DFT results

With DFT-r2SCAN, we obtain for the aluminum iridium oxide Al2IrO6 (space group P42/mnm) a G of 129 GPa and an E of 329 GPa.
Calculations on the strontium lutetium sulfide SrLu2S4 (space group Pnma) with DFT-HSE06 yield a calculated direct band gap of 2.53 eV and a calculated fundamental gap including spin–orbit effects of 2.51 eV.
With DFT-r2SCAN, we obtain for the (131) surface plane of terbium cobalt silicide TbCoSi2 (space group Cmcm) (remark: on (131), nearest to Co) a NH3 dissociation barrier relative to the adsorbed molecule at the r2SCAN level of 0.74 eV, a DFT-r2SCAN transition-state energy for bond cleavage in NH3 of -0.31 eV and a dissociative chemisorption energy of NH3 with fragments on neighbouring sites at the r²SCAN level of -1.47 eV.
Calculations on Ag2CdSSnTe3 (space group Cm) with G0W0@r2SCAN (with r2SCAN's spin-orbit coupling added) yield a calculated G0W0+SOC direct band gap of 0.51 eV and a calculated Eg,dir − Eg (G0W0+SOC) of 0.04 eV.
Calculations on the yttrium molybdenum boride YMoB4 (space group Pbam) with r2SCAN+rVV10 yield a G of 202 GPa and an E of 466 GPa.
Calculations on the (11-1) surface of Ag2In2TeSe3 (space group C2) with r2SCAN+rVV10 yield a surface energy γ of 0.43 J/m².
With r2SCAN+rVV10, we obtain for the (0001) surface plane of magnesium hafnium bromide MgHfBr6 (space group P-31c) an ionization energy of 7.56 eV.
With a hydrogen-like model (on r2SCAN's band mass), we obtain for a lithium interstitial (Li_i) in platinum sulfide PtS (space group P42/m) (remark: a hydrogen-like estimate) a depth of the donor charge transition level from the CBM of 0.04 eV and a deepest defect energy level (above the VBM or below the CBM, whichever is closer) of 0.04 eV.
Calculations on RuPS (space group P21/c) with DFT-r2SCAN yield a compression modulus of 173 GPa.
Calculations on the strontium lanthanum nickel boride SrLaNi8B2 (space group P6/mmm) with DFT-r2SCAN yield a calculated density of 7.76 g/cm3, a formation energy ΔEcp relative to the most competing phases of 1 meV/atom, an atomisation energy per atom of 4.91 eV atom⁻¹ and an electronic DOS g(EF) of 0.31 per eV per atom.
Calculations on a neutral N vacancy in CdZr6N4 (space group Cmcm) (N-rich) with DFT-r2SCAN yield a formation energy E_f of 3.61 eV.
Calculations on a vanadium dopant on an arsenic site in As16S17 (space group P1) with r2SCAN+rVV10, against HSE06's band edges yield a depth of the donor charge transition level from the CBM of 1.89 eV, an acceptor ionization energy of 1.56 eV, a deepest defect energy level (above the VBM or below the CBM, whichever is closer) of 0.97 eV, a defect emission peak energy of 1.05 eV and a classical barrier for nonradiative carrier capture of 0.55 eV.
Calculations on intermetallic ZrCo4Ga3 (space group P4/mmm) with DFT-r2SCAN yield a calculated density of 8.66 g/cm3, a formation energy ΔEcp relative to the most competing phases of 29 meV/atom, an atomisation energy per atom of 4.43 eV atom⁻¹ and an electronic DOS g(EF) of 0.29 per eV per atom.
Calculations on intermetallic Y6CoBi2 (space group Imm2) with r2SCAN+rVV10 yield a surface energy of the most stable facet and termination of 1.02 J/m² and a WF of the most easily formed facet in its most stable termination of 3.22 eV.
With the study of a defect (r2SCAN+rVV10, against HSE06's band edges), we obtain for a magnesium dopant on a germanium site (MgGe) in ordered GeSe0.25S0.75 (space group P-1) a formation energy of the defect with the Fermi level at mid-gap, under growth conditions that favour it of 0.94 eV.
With r2SCAN+U, we obtain for the (11-1) surface of Ni3Mo2O8(TeO3) (space group C2/m) an E_ads(H) on an anion of -0.49 eV.
Calculations on ordered ScMg1.5Hg1.5 (space group P63/mcm) with DFT-r2SCAN yield a volume per atom of 22.6 Å3/atom.
With r2SCAN+rVV10, we obtain for the N3NaSi2 (110) surface (space group Cmc21) an ionization energy of 4.57 eV.
With DFT-r2SCAN, we obtain for the (100) surface plane of strontium rhodium silicide Sr2Rh2Si (space group C2/c) a surface energy γ of 0.76 J/m².
Calculations on the barium nickel fluoride BaNiF4 (space group Cmc21) with DFT-r2SCAN yield a volume per atom of 14.5 Å3/atom. Measurements on BaNiF4 (Cmc21) find a volume of 14.59 Å³/atom (296 K, diffraction).
Calculations on Bi2CoFeO6 (space group R3) with DFT-HSE06 yield a calculated band gap of 2.96 eV.
Calculations on intermetallic Fe4Ni3 (space group P-1) with DFT-r2SCAN yield a calculated band gap of 0.00 eV.
With DFT-r2SCAN, we obtain for Hf7IrO56P16 (space group P1) a formation energy of -2.75 eV atom⁻¹.
Calculations on the HfNa3NbO12Si3 (11-1) surface (space group Cc) with r2SCAN+rVV10 yield a surface energy γ of 1.07 J/m².